Ba4Ag3Ge20 (Pm-3n): theory against experiment

### Volume
| source | value | notes |
|---|---|---|
| LAK | 25.44 Å³/atom | calculated |
| PBE0 | 23.89 Å³/atom | calculated |
| r2SCAN meta-GGA | 23.85 Å³/atom | calculated |
| DFT (PBE) | 24.65 Å³/atom | calculated |
| DFT (PBEsol) | 23.36 Å³/atom | calculated |
| vdW-DF2 | 27.64 Å³/atom | calculated |
| HSE06 hybrid DFT | 23.97 Å³/atom | calculated |
| HSE06+D3 | 22.79 Å³/atom | calculated |
| BLYP | 26.57 Å³/atom | calculated |
| DFT-LDA | 22.62 Å³/atom | calculated |
| vdW-DF-cx | 23.51 Å³/atom | calculated |
| HSEsol | 23.13 Å³/atom | calculated |
| r2SCAN0 | 23.53 Å³/atom | calculated |
| r2SCAN+D4 | 23.96 Å³/atom | calculated |
| experiment | 23.59 Å³/atom | diffraction |

### Lattice constant a
| source | value | notes |
|---|---|---|
| DFT-LDA | 10.69 Å | calculated |
| HSE06 hybrid DFT | 10.9 Å | calculated |
| PBE0 | 10.89 Å | calculated |
| r2SCANh | 10.86 Å | calculated |
| B3LYP | 11.11 Å | calculated |
| rVV10 | 11.1 Å | calculated |
| DFT (PBEsol) | 10.8 Å | calculated |
| rev-vdW-DF2 | 10.91 Å | calculated |
| vdW-DF3-opt2 | 10.88 Å | calculated |
| DFT (PBE) | 11 Å | calculated |
| SCAN | 10.83 Å | calculated |
| r2SCAN meta-GGA | 10.88 Å | calculated |
| MS2 | 10.78 Å | calculated |
| RPBE | 11.13 Å | calculated |
| experiment | 10.847 Å | clathrate type I, 298 K |
| experiment | 10.84 Å | diffraction |

### Debye temperature
| source | value | notes |
|---|---|---|
| BLYP | 186 K | calculated |
| r2SCAN meta-GGA | 244 K | calculated |
| DFT-LDA | 238 K | calculated |
| RPBE | 207 K | calculated |
| DFT (PBE) | 215 K | calculated |
| vdW-DF2 | 170 K | calculated |
| revPBE | 209 K | calculated |
| rev-vdW-DF2 | 222 K | calculated |
| r2SCAN+rVV10 | 248 K | calculated |
| r2SCAN+D3 | 248 K | calculated |
| DFT (PBEsol) | 229 K | calculated |
| revPBE+D3 | 226 K | calculated |
| PBE+D3 | 225 K | calculated |
| experiment | 231 K | type-I clathrate, diffraction, powder XRD ADPs |